First-principles data

[r2SCAN] tetragonal CuIr2Ta (space group I4/mmm), -0.8% isotropic strain within the (001) plane: unit cell dimension a = 3.980 Å, c-axis length = 7.262 Å, mass density = 18.16 g/cc, mean nearest-neighbour distance = 2.694 Å, shortest Ir nearest-neighbour distance = 2.694 Å, longest Ir bond length in the first coordination shell = 2.814 Å
[PET-OMat-S (machine-learned potential)] orthorhombic V2NbSi6 (space group C222): modulus of rigidity (Hill average) = 126.0 GPa, E_VRH = 303.6 GPa, Poisson's ratio from the Hill-averaged bulk and shear moduli = 0.205, aggregate compressional wave velocity VP = 8.280 km/s, aggregate shear-wave velocity VS = 5.043 km/s, Debye temperature from elastic wave velocities = 695.9 K
[MACE-MPA-0 (machine-learned potential)] monoclinic Pb3NbZr2Mg6 (space group C2/m): modulus of rigidity (Hill average) = 33.31 GPa, E_VRH = 85.33 GPa, Poisson's ratio from the Hill-averaged bulk and shear moduli = 0.281, aggregate compressional wave velocity VP = 4.066 km/s, aggregate shear-wave velocity VS = 2.245 km/s, Debye temperature from elastic wave velocities = 266.5 K
[r2SCAN] monoclinic Cd2Pb4Se3Te3 (space group Cm): directional harmonic mean hole mass ⟨1/mh*⟩⁻¹ = 0.218 m₀
[r2SCAN] tetragonal Sc7ZrSb4 (space group I-42m): unit cell dimension a = 5.975 Å, c-axis length = 15.60 Å, mass density = 5.327 g/cc, mean nearest-neighbour distance = 2.956 Å
[PBEsol] rhombohedral Cd5Hg3S8 (space group R3m) (remark: doubtful: the gap is so narrow that the bands may be inverted): directional harmonic mean hole mass ⟨1/mh*⟩⁻¹ = 0.119 m₀
[PBEsol] monoclinic Cd4Mg2SeSTe4 (space group Cm): me* = 0.10 m₀
[WC] cubic SnPdTi6 (space group Pm-3) (remark: doubtful: the average over energy may be far from the value at the Fermi level itself, and can even change the other way): electronic density of states near the Fermi level (within about 0.2 eV) = 1.178 states/eV per atom
[PET-MAD-S 1.6 (machine-learned potential)] rhombohedral Cu3IrHg2 (space group R-3m): max. Γ phonon freq. (computed cell) = 301.1 cm-1
[HSEsol] tetragonal ScBa2O3F (space group P4/nmm), uniaxially strained by -2.4% along [001], zero transverse strain: calculated energy band gap = 5.12 eV
[HSE06] tetragonal TiHfO4 (space group I41md): average volume per atom = 11.4 Å3/atom
[PBEsol] monoclinic NiZrSi (space group C2/m): lowest zone-center optical phonon frequency (negative if imaginary) = 112.1 cm-1
[SevenNet-0 (machine-learned potential)] trigonal Nb2C (space group P-3m1): lowest zone-center optical phonon frequency (negative if imaginary) = 166.6 cm-1
[HSE06] orthorhombic ZnSrO2 (space group Pnma), 12 GPa: calculated energy band gap = 3.87 eV; vs experiment: ZnSrO2 (Pnma): band gap 3.95 eV (nanostructure, optical absorption edge)
[HISS] cubic Al3Zr (space group Pm-3m), 12 GPa: average volume per atom = 15.5 Å3/atom; vs experiment: Al3Zr (I4/mmm) at ambient pressure: volume 17.28 Å³/atom (diffraction)
[PET-OMAD-S (machine-learned potential)] trigonal Tl2Sc2SSe3 (space group P3m1): modulus of rigidity (Hill average) = 25.90 GPa, E_VRH = 65.96 GPa, elastic constant C11 = 79.31 GPa, elastic constant C12 = 29.29 GPa, elastic constant C13 = 32.16 GPa, elastic constant C33 = 92.06 GPa
[HSE06] tetragonal Mo5V3 (space group P4/mmm), under biaxial strain of -1.5% in the (001) plane, other dimensions fixed: calculated energy band gap = 0.00 eV
[mBEEF] triclinic Sr3Ra3Se2O4 (space group P-1): me* = 0.38 m₀
[r2SCAN+SOC] orthorhombic Al2ZrZn3Ir6 (space group Immm), +0.75% isotropic strain within the (100) plane: electronic density of states near the Fermi level (within about 0.4 eV) = 0.236 states/eV per atom
[OFR2] monoclinic Ca3SrGe4 (space group Cm): electronic density of states near the Fermi level (within about 0.2 eV) = 0.386 states/eV per atom
[MS1] tetragonal Cu5AgPt2 (space group P4/mmm): formation energy from the elements = -0.07 eV atom⁻¹
[PBEsol+DMFT] cubic Ga3HfCo4 (space group Im-3m): largest long-lived d-shell local moment in the paramagnetic state = 0.197 Bohr magnetons, largest unscreened (instantaneous) d-shell local moment = 1.393 Bohr magnetons, quasiparticle mass enhancement = 1.422
[HSE06] Cr3Si-type SnMo3, -1.6% isotropic strain within the (110) plane: calculated energy band gap = 0.00 eV
[HSE06] orthorhombic Pd3PtMo2 (space group Pmm2): calculated energy band gap = 0.00 eV